Calculated properties

HfNbCN (R3m) was studied in RPBE, where its density of states within about 0.4 eV of the Fermi energy equals 0.328 states/eV per atom.
As4Hf3 (I-43d, no. 220) was studied in PET-OMat-S (machine-learned potential), where its formation energy equals -0.76 eV per atom.
As2BiMg3P (P-6m2, no. 187) (pressurized to 1 GPa) was studied in PBEsol, where its a-axis lattice constant equals 4.609 Å, its length of lattice vector c equals 10.84 Å, its calculated density equals 3.852 g/cc, its nearest-neighbor distance averaged over all atoms equals 2.561 Å, its minimum distance from P to its nearest neighbors equals 2.642 Å and its distance from phosphorus to the furthest atom in its first coordination sphere equals 2.661 Å.
Within SCAN, LaIrP (I41md) (-1.5% biaxial strain in the (110) plane) is found to have a density of states within about 0.2 eV of the Fermi energy of 0.656 states/eV per atom.
Within PBEsol, tetragonal SrTiO3 (I4/mcm) (+1.5% shear strain between [110] and [001]) is found to have a CBM effective mass of 0.59 mₑ. In experiments on unstrained SrTiO3 (I4/mcm), the electron mass is 1.5 m_e (single crystal, quantum oscillations).
CO8Si2Sn (Imm2, no. 44) (pressurized to 5 GPa) was studied in r2SCAN, where its CBM effective mass equals 0.42 mₑ.
Within PBE, ordered Ba0.5Sr0.5TiO3 (P4/mmm, no. 123) (+0.5% strain applied along the [001] axis) is found to have an E_strain of 0.233 meV/atom and an applied uniaxial stress (σ > 0 for tension) of 1.194 GPa.
Within PBEsol, NbO4V (I-4m2, no. 119) (NSP calculation) (remark: doubtful) is found to have an energy relative to the solution obtained from ferromagnetic initial spins of 233.2 meV per V atom.
Within MACE-MPA-0 (machine-learned potential), a sheet of Bi5SbSeTe8 (+1.5% uniaxial strain along a shortest lattice vector) is found to have an E_strain of 1.044 meV/atom and a uniaxial membrane stress (negative in compression) of 0.670 N/m.
Within PET-MAD-S 1.6 (machine-learned potential), AuCuSn2 (R-3, no. 148) is found to have a formation energy of -0.05 eV per atom.
hexagonal TeZn (P6_3mc, no. 186) was studied in PBE+D3, where its G_Hill equals 22.98 GPa, its VRH Young's modulus equals 59.62 GPa, its single-crystal elastic constant C11 equals 81.95 GPa, its single-crystal elastic constant C12 equals 36.87 GPa and its single-crystal elastic constant C13 equals 26.22 GPa. In experiments on TeZn (F-43m), the shear modulus is 23.5 GPa and the Young's modulus is 61.3 GPa (bulk sample, nanoindentation).
InN5Sc2Y2 (I4/mmm, no. 139) was studied in SevenNet-l3i5 (machine-learned potential), where its volume equals 13.3 Å³ per atom.